First-principles data

Crystal & Space group & System & Functional & Remark & Result & measured \\
\hline
AgAuCuIn & Pmm2 & 1 + 1 superlattice & r²SCAN & - & D$_{calc}$ 11.66 g/cm^3; ⟨d$_{NN}$⟩ 2.799 Å; lattice constant a 4.578 Å; lattice parameter b 6.276 Å; lattice constant c 4.789 Å; average nearest-neighbor distance around Ag (CN = 12) 2.929 Å & - \\
InAlGaN$_{2}$Sb & Cm, monoclinic & superlattice with a 1 + 1 repeat & MACE-MPA-0 (machine-learned potential) & - & E$_{form}$ -0.32 eV per atom & - \\
Li$_{2}$AgBi & F$\bar{4}$3m, cubic & - & GGA-PBEsol & - & mean atomic volume 19.0 A^3/atom & volume = 19.10 Å³/atom (diffraction) \\
InGaSeTe & - & sheet, two layers, parallel, Se over Te & HSE06@PBE & doubtful & IP 4.95 eV & - \\
PdNiSeTe & P3m1, trigonal & - & GGA-PBE & - & DOS near E$_{F}$ (about ±0.4 eV) 0.620 states/eV per atom & - \\
cubic lanthanum aluminium oxide & - & - & GGA-PBEsol & - & E$_{form}$ -3.45 eV per atom & LaAlO3 (perovskite, R-3c): formation enthalpy = -1801.6 kJ/mol (298 K) \\
HgGeSe2 & - & sheet, two layers, turned 180°, Se over Se & rev-vdW-DF2 & - & lattice constant a 4.137 Å; ⟨d$_{NN}$⟩ 2.624 Å; thickness t measured between outermost atomic centres 13.22 Å; spacing d between monolayer centers in the bilayer 8.381 Å & - \\
W2SiGe & Pmm2 & - & PW91 & - & theoretical bandgap 0.00 eV & - \\
Ga4InAlP6 & P3m1 & (2+2) SL & MACE-MPA-0 (machine-learned potential) & - & mean atomic volume 21.8 A^3/atom & - \\
Nb$_{2}$CN & P$\bar{6}$m2, hexagonal & superlattice with a 3 + 3 repeat & r²SCAN & - & mean atomic volume 11.2 A^3/atom & - \\
molybdenum(IV) telluride (MoTe$_{2}$) & - & 2D form, two monolayers stacked with a 180° twist, tellurium above tellurium & optB86b-vdW & - & IP 5.07 eV & - \\
Y$_{2}$Au$_{2}$SnGe & P3m1, trigonal & superlattice with a 1 + 1 repeat & PET-OMat-S (machine-learned potential) & - & E$_{form}$ -0.83 eV per atom & - \\